DFT results

| compound | space group | system | lab value | theory | remark | highest optical phonon frequency at Γ [cm-1] |
|---|---|---|---|---|---|---|
| SnMo$_{4}$S$_{3}$Se$_{7}$ | P3m1 | - | - | rVV10 | without LO-TO splitting | 325 |
| Hf6N2O | P-31m | at 2.5 GPa | - | r²SCAN | without LO-TO splitting | 530 |
| Ga3NPAs | P3m1 | - | - | GGA-PBEsol | without LO-TO splitting | 565 |
| ordered InP$_{0.8}$As$_{0.2}$ | Imm2 | - | - | r²SCAN | without LO-TO splitting | 335 |
| CaTlSeI | R3m | - | - | rVV10 | without LO-TO splitting | 201 |
| CSi$_{7}$ | Pmm2 | - | - | GGA-PBEsol | without LO-TO splitting | 698 |
| scheelite SrWO$_{4}$ | I4$_{1}$/a | +1.6% [110] uniaxial strain | unstrained SrWO4 (I41/a): highest zone-centre phonon 921 cm⁻¹ (room-temperature Raman scattering) | r²SCAN | without LO-TO splitting | 931 |
| V2CP2 | C2/m | - | - | rVV10 | without LO-TO splitting | 610 |